DFT results

crystal	space group	functional	result	experiment
glaserite-type K₃O₈TmV₂	-	DFT-r2SCAN	formation energy -2.83 eV per atom	-
Mg2P2Se6	P21/c	r²SCAN+rVV10	crystallographic density D_x 4.26 g/cm³; E_compound − E_competing phases 99 meV per atom; cohesive energy 3.32 eV per atom	-
Ac₃CaP₂Te₂	R3̄m, rhombohedral	DFT-r2SCAN	magnetic moment per atom 0.00 Bohr magnetons per atom	-
BaTeS2	P-421m	DFT-r2SCAN	formation energy -1.27 eV per atom	-
Cu₂HgI₄ (copper tetraiodomercurate)	I4̄, tetragonal	r²SCAN+D4	crystallographic density D_x 6.04 g/cm³; E_compound − E_competing phases 6 meV per atom	Cu2HgI4 (cubic (dark brown), F-43m): density = 6.102 g/cm³
Tl-1212 CaCu₂O₇Sr₂Tl	-	r²SCAN+rVV10	current spin polarisation (positive for majority spin) 0.0 %; r.m.s. velocity on the Fermi surface 4.56 10⁵ m/s; minimum plasma frequency over all directions 0.54 eV; ρλ 37.8 10⁻¹⁶ Ω m²; best-axis ρλ product 26.2 10⁻¹⁶ Ω m²; resistivity–mean free path product along the least favorable axis 348.1 10⁻¹⁶ Ω m²	-
CaLu₂S₄	C2/m, monoclinic	DFT-r2SCAN	magnetic moment per atom 0.00 Bohr magnetons per atom	-
Al₂BaPt₂	I4/mmm, tetragonal	DFT-r2SCAN	width of the photon-energy interval showing hyperbolic behaviour 0.00 eV; CIELAB chroma 13; L* colour parameter 87; a* (+ red, − green) -3; CIE b* 12; smallest eigenvalue of the plasma frequency tensor 3.25 eV	-
ordered Cs₀.₅K₀.₅ClF	I4mm, tetragonal	DFT-r2SCAN	crystallographic density D_x 3.02 g/cm³; E_compound − E_competing phases 23 meV per atom; cohesive energy 2.97 eV per atom	-
RbCuTiTe3	C2221	DFT-r2SCAN	formation energy -0.81 eV per atom	-
NaLi4ReO6	C2	DFT-r2SCAN	electron density-of-states effective mass 3.64 m₀; smallest principal value of the conduction-band effective mass tensor 2.07 m₀; largest principal value of the conduction-band effective mass tensor 3.40 m₀; energy separation to the next conduction band at the CBM 0.36 eV; hole density-of-states effective mass 10.50 m₀; hole effective mass in the lightest direction 2.69 m₀	-
NdNbO4	C2/c	DFT-PBEsol	direction-averaged CLTE (PBEsol, full QHA, T = 300 K) 12.4 ppm/°C; fraction of the positive contribution to thermal expansion canceled by modes with negative Grüneisen parameters at 300 K (PBEsol) 0.0 %	linear thermal expansion coefficient = 10.3 10⁻⁶/K (fergusonite, dilatometry)
AcKS₂	P6₃/mmc, hexagonal	DFT-HSE06	calculated E_g^dir 3.83 eV	-
Be2BrF3	Ama2	DFT-HSE06	calculated bandgap energy 6.69 eV	-
BeCuSi	F4̄3m, cubic	DFT-r2SCAN	magnetic moment per atom 0.00 Bohr magnetons per atom	-
ThNF	R-3m	r²SCAN+D4	V/N 15.6 Å³ per atom	-
Ge2SeS	Pmc21	DFT-HSE06	calculated bandgap energy 1.56 eV	Ge2SeS (alloy, Pnma): band gap = 1.28 eV (optical absorption)
F₂NPTh₂	P4/nmm, tetragonal	DFT-r2SCAN	crystallographic density D_x 8.65 g/cm³; E_compound − E_competing phases 49 meV per atom; cohesive energy 6.55 eV per atom	-
Br₂Cl₂MgTl₂	I4/mmm, tetragonal	DD-r²SCANH with spin-orbit coupling	offset of the lowest direct gap above the band gap computed with DD-r²SCANH 0.00 eV	-
AcGaO3	R3m	r²SCAN+rVV10	magnetic moment per atom 0.00 Bohr magnetons per atom	-
AuGeHK	P3m1, trigonal	PBEsol with the coupling to phonons	Sommerfeld coefficient 3.79 mJ/(mol K²)	-
Na₂O₂ (disodium peroxide)	P6̄2m, hexagonal	DD-r²SCANH	offset of the lowest direct gap above the band gap computed with DD-r²SCANH 0.47 eV	-
GeI₂Y₂	R3̄m, rhombohedral	DFT-HSE06	calculated bandgap energy 0.57 eV	-
AlB₄Li₂	R3̄m, rhombohedral	r²SCAN+rVV10	crystallographic density D_x 1.94 g/cm³; E_compound − E_competing phases 49 meV per atom; cohesive energy 4.78 eV per atom; density of states at the Fermi energy 0.17 per eV per atom	-